{"formula": "ZrMoC2", "sg": "R-3m", "case": "at 9 GPa", "xc": "DFT-PBE", "computed E_g [eV]": 0.00}
{"formula": "ordered W0.8Mo0.2N", "sg": "No. 187", "case": "ε = +1% along [0001], all other strain components zero", "xc": "optB88-vdW", "density of states within about 0.2 eV of the Fermi energy [states/eV per atom]": 0.548}
{"formula": "ScTaSe2Te2", "sg": "No. 156", "case": "-1% strain applied along the [11-20] axis", "xc": "PBE+D3(BJ)", "average transverse strain [%]": 0.260}
{"formula": "scandium lead tantalum oxide (ScPb2TaO6)", "sg": "No. 38", "case": "(001) in-plane biaxial strain of -1%", "xc": "HSE03", "computed direct band gap [eV]": 3.749}
{"formula": "lead zirconium titanium oxide (Pb3ZrTi2O9)", "sg": "No. 25", "case": "(010) in-plane biaxial strain of +1%", "xc": "GLLB-SC", "remark": "doubtful", "orientationally averaged effective hole mass (harmonic average) [mₑ]": 0.626}
{"formula": "Mn2Co5Ni intermetallic", "sg": "No. 123", "xc": "DFT-PBEsol", "remark": "doubtful", "computed E_g [eV]": 0.00}
{"formula": "titanium tin oxide (Ti3SnO4)", "sg": "No. 44", "xc": "vdW-DF-cx", "remark": "doubtful: it includes the strain energy of another functional's geometry", "E_f [eV per atom]": -2.30}
{"formula": "CrVO4-type PVO4", "sg": "No. 63", "case": "ε_biax = -2.25% in the (001) plane, all other strains zero", "xc": "DFT-PBEsol", "density of states within about 0.4 eV of the Fermi energy [states/eV per atom]": 0.447, "spin polarisation of the electronic states near the Fermi level [%]": 99.98, "maximum local spin moment [μB]": 1.866, "total energy per atom referenced to zero strain [meV per atom]": 11.71, "half-trace of the in-plane stress tensor (compression negative) [GPa]": -7.721, "experimental value": "unstrained PVO4 (Cmcm): ordered moment = 0.8 μB (for V, 2 K, neutron powder diffraction)"}
{"formula": "MgV2O6", "sg": "C2/m", "case": "+0.8% uniaxial strain along [100]", "xc": "PET-MAD-S 1.6 (machine-learned potential)", "volume [Å^3/atom]": 13.3, "experimental value": "unstrained MgV2O6 (C2/m): volume = 11.28 Å³/atom (diffraction)"}
{"formula": "AgCu3Ni2Sn2", "sg": "Pm", "xc": "SevenNet-l3i5 (machine-learned potential)", "volume [Å^3/atom]": 14.7}
{"formula": "GdGa2Al intermetallic", "sg": "No. 166", "xc": "PBE+U", "maximum local spin moment [μB]": 6.920}
{"formula": "ordered GaTeCl0.5I0.5", "case": "2D form, in-plane strain: +3%, biaxial", "xc": "PW91", "remark": "doubtful", "ionization potential (IP) [eV]": 5.98}
{"formula": "NbV2MoS6", "sg": "R3", "xc": "BLYP", "remark": "doubtful: it relaxed to a cell whose proportions differ from the given one's by over 8%", "density of states within about 0.2 eV of the Fermi energy [states/eV per atom]": 0.681, "spin polarisation of the electronic states near the Fermi level [%]": 26.94, "maximum local spin moment [μB]": 1.863}
{"formula": "In3PAs2", "sg": "No. 44", "xc": "DFT-r2SCAN", "orientationally averaged effective hole mass (harmonic average) [mₑ]": 0.077}
{"formula": "Al3AsSb2", "sg": "No. 44", "xc": "DFT-PBE", "remark": "doubtful", "m_e* [mₑ]": 0.10}
{"formula": "ordered W0.5Mo0.5Se1.5Te0.5", "case": "2D form, +0.75% uniaxial strain along the shortest lattice vector", "xc": "GLLB-SC", "computed direct band gap [eV]": 1.920}